Simulation summary

Compound  Symmetry  Case  expt.  Theory  Result
Au2Hf2O5  P21/c  -  -  DFT-r2SCAN  volume 13.0 Å³/atom
Y2Si  Pnma  -  -  DFT-r2SCAN  largest atomic moment 0.39 μB; magnetisation 0.28 T; size of the spin polarisation at Fermi level 6 %; lead of parallel spins over the best other order 35 meV per magnetic atom
Mg1 N4 Ta2 Ti1  Pmma  (001) slab  -  DFT-r2SCAN  surface energy 2.32 J/m2
As2 Ge1 Sr5  Pnma  -  -  DFT-HSE06  computed least direct gap 0.63 eV; density 3.98 g/cm³
Cr1 Fe1 O9 P1 Rb1 Tl1 V1  C2/m  -  -  r2SCAN+U  energy of formation -2.20 eV/atom
Cu1 Li6 N3 Ni2  P$\bar{3}$m1  double counting: fixed, bands: r2scan, kelvin: 600  -  r2SCAN+DMFT at 600 K with a fixed double counting  magnetic ions' share of the states at the poorer edge of the gap by DMFT, taken as 0 if there is no gap or a wide band sets it 0.00 %
TiO(CO3)  Imma  -  -  r2SCAN+rVV10  net moment 0.00 μB/atom
Fe1 Si3  Pmmm  -  -  DFT-r2SCAN  density 4.37 g/cm³; energy above competing phases 100 meV/atom; cohesive energy 4.78 eV/atom; states at Fermi level 0.27 per eV per atom
Ba1 Nb1 O6 Ru1 Sr1  P6$_3$/mmc  (11$\bar{2}$3) slab  -  DFT-r2SCAN  surface energy 1.43 J/m2
Cu1 F6 Ta1  I4/m  -  -  DFT-r2SCAN  volume 16.1 Å³/atom
Ge1 Nb2 O5  P$\bar{1}$  -  -  DFT-r2SCAN  volume 14.6 Å³/atom
Mn1 Ti2 V1  Fm$\bar{3}$m  (110) slab  -  DFT-r2SCAN  work function 4.44 eV
O5 Ru1 V2  P2/c  -  -  r2SCAN+U  computed band gap 0.21 eV
MnRu3  Pm-3m  (111) surface  -  DFT-r2SCAN  work function 4.76 eV
Rb7LiGe6Si2  Pa-3  -  -  DFT-r2SCAN  density 3.28 g/cm³; energy above competing phases -12 meV/atom; cohesive energy 2.73 eV/atom
Hg3 Pd2  I4/mmm  -  -  r2SCAN+rVV10  volume 18.3 Å³/atom
F6 Sc1 Y1  Pmn2$_1$  -  -  DFT-r2SCAN  density 4.49 g/cm³; energy above competing phases 22 meV/atom; cohesive energy 6.03 eV/atom
Li8 S14 V5  P2$_1$/m  -  -  DFT-r2SCAN  largest atomic moment 1.11 μB; magnetisation 0.13 T
Co1 Ni1 Si4  P4/mmm  -  -  DFT-r2SCAN  density 5.03 g/cm³; energy above competing phases -27 meV/atom; cohesive energy 5.10 eV/atom; states at Fermi level 0.17 per eV per atom
Ca1 Mg1 O2  Pmmn  -  -  DFT-r2SCAN  density 3.46 g/cm³; energy above competing phases 95 meV/atom; cohesive energy 5.37 eV/atom
H10 Y7 Zn2  I4/mmm  (105) slab  -  DFT-r2SCAN  surface energy 1.11 J/m2
Cr2 Si1  P4$_2$/mmc  -  -  the learned potential PET-OMATPES, at its own relaxed structure and not DFT's  volume in a learned potential, at its own relaxed structure 11.37 Å³ per atom; formation energy in a learned potential, at its own relaxed structures -0.259 eV per atom; energy above rivals in a learned potential, at its own relaxed structures 74 meV per atom
SnSe2  Pa-3  no spin  SnSe2 (P-3m1): volume 25.73 Å³/atom (diffraction)  r2SCAN+rVV10  volume 29.0 Å³/atom
Cu2 F6 Fe1  P2$_1$/c  -  -  r2SCAN+U  volume 11.6 Å³/atom
Hf2 Mg1 O5  Cmcm  -  -  DFT-r2SCAN  density 7.23 g/cm³; energy above competing phases 42 meV/atom; cohesive energy 7.13 eV/atom
SnW2O7  P2/c  -  -  DFT-HSE06  volume 13.5 Å³/atom
Al2 Ge1 Mg1 N4  Pc  -  -  DFT-r2SCAN  density 3.89 g/cm³; cohesive energy 5.16 eV/atom
Fe4 Mg1 O8 Zn1  R3m  -  -  r2SCAN+U  computed band gap 1.71 eV
Ca3 Pb2 Po6 Sn2 Sr1 Te2  Fmmm  -  -  DFT-r2SCAN  density 6.90 g/cm³; energy above competing phases 29 meV/atom; cohesive energy 3.36 eV/atom
H3 K1 V1  Pm$\bar{3}$m  -  -  r2SCAN+rVV10  largest atomic moment 2.00 μB; magnetisation 0.00 T; lead of parallel spins over the best other order -118 meV per magnetic atom
Ir2O3F  P-1  -  -  DFT-r2SCAN  volume 11.4 Å³/atom
O1 Zr3  P6/mmm  (20$\bar{2}$1) slab  -  DFT-PBEsol  work function 3.35 eV